HISS gives Hf$_{2}$WTiO$_{8}$ (No. 35) (remark: doubtful) a computed band gap E$_{g}$ of 1.36 eV. PBEsol gives As substituting for Fe in FeAl6 (Cmcm) (1 in 4) a substitutional energy of 2.88 eV. MACE-MPA-0 (machine-learned potential) gives a Bi dopant on a Mg site (site 1 of 3) in wadsleyite (magnesium orthosilicate) (1 in 8) a substitutional energy of 6.64 eV. HSE06 gives a (100) slab of GaAl$_{2}$AsSb$_{2}$ (No. 119) (4.2 Å film) a mean nearest-neighbor separation of 2.512 Å, a separation of the film's two opposite outermost atomic planes of 3.147 Å and a minimum interatomic distance of 2.383 Å. vdW-DF3-opt1 predicts that a Sb dopant on a Si site in Co$_{2}$AlSi$_{2}$ (No. 164) (1 in 18) (remark: doubtful: it includes the strain energy of another functional's geometry) has a substitutional energy of 1.67 eV. HSE06 predicts that Sr$_{2}$Ca$_{2}$Bi$_{2}$S (No. 69) has a volume per atom of 34.1 Å³/atom. r²SCAN gives a (110) slab of LaAuSn (No. 216) (12.2 Å film) a mean nearest-neighbor separation of 2.939 Å, a separation of the film's two opposite outermost atomic planes of 10.01 Å and a minimum interatomic distance of 2.862 Å. SevenNet-0 (machine-learned potential) gives LaY2Ga6 (R-3m) a Hill-averaged shear modulus G$_{H}$ of 19.59 GPa, a Hill-averaged Young's modulus of 53.90 GPa, a frequency of the highest optical mode at Γ in the computed cell of 251.6 cm^-1, a ΔE$_{mix}$ vs. P6/mmm LaGa$_{2}$ and P6/mmm YGa$_{2}$ of 6.013 meV per atom, a ν$_{H}$ of 0.376 and a speed of sound (longitudinal, polycrystalline) of 4.009 km/s. PET-OMAD-S (machine-learned potential) predicts that a (100) slab of CaRuSn (No. 129) (11.3 Å film) has a surface formation energy of 1.19 J/m2. PBEsol+DMFT predicts that MnCo$_{2}$Si (No. 123) has a largest long-lived d-shell local moment in the paramagnetic state of 3.292 μ_B and a max. d-shell μ$_{inst}$ of 3.493 μ_B. mBJ gives a Co dopant on a Zn site (site 1 of 2) in α-zinc orthovanadate (1 in 6) a computed widest band gap in the vicinity of the Fermi level of 2.958 eV and a computed HOMO-LUMO energy gap ΔE$_{HL}$ of 2.958 eV. As measured, undoped Zn3V2O8 (Cmce) has a band gap of 2.96 eV (powder, UV-vis absorption edge with integrating sphere). PBEsol predicts that a Pt dopant on an Ag site (12-fold site) in Ag$_{3}$Cu$_{4}$ (No. 139) (1 in 15) has a substitutional energy of -0.05 eV. PBEsol gives a neutral Al vacancy (site 2 of 2) in Y9Al3N2 (P-3m1) (28-atom cell, from the pure elements) a formation energy of 2.92 eV. evGW0@r2SCAN predicts that ordered ScSn$_{0.5}$Ge$_{0.5}$SbTe$_{4}$ (No. 6) has a computed band gap E$_{g}$ of 0.65 eV. HSE06 gives Ca3Pd4Bi2 (C2/m) a DOS within ~0.2 eV of E$_{F}$ of 0.214 states/eV per atom. SOGGA predicts that the neutral Pd vacancy (5-fold site) in Y$_{2}$Pd$_{3}$CuGa$_{4}$ (No. 115) (30-atom cell, from the pure elements) (remark: doubtful: it includes the strain energy of another functional's geometry) has a formation energy of 1.81 eV.